{"compound": "Ca2MgP2", "space_group": "Pmc21", "method": "HSE06", "volume per atom [Å^3/atom]": 23.9}
{"compound": "CrN", "space_group": "P63/mmc", "experiment": "CrN (Pnma): bulk modulus = 243 GPa (zero-pressure modulus from compression)", "method": "r2SCAN", "bulk modulus B [GPa]": 265}
{"compound": "HgHfCl6", "space_group": "R-3", "method": "r2SCAN", "high-frequency dielectric constant ε∞ (r2SCAN)": 4.19}
{"compound": "Ni7Cu2Al5", "space_group": "R-3m", "method": "PBE", "density [g cm⁻³]": 6.73, "energy above the lowest-energy combination of other phases [meV per atom]": 11, "cohesive energy of the solid [eV per atom]": 4.61, "DOS at the Fermi level [per eV per atom]": 0.52}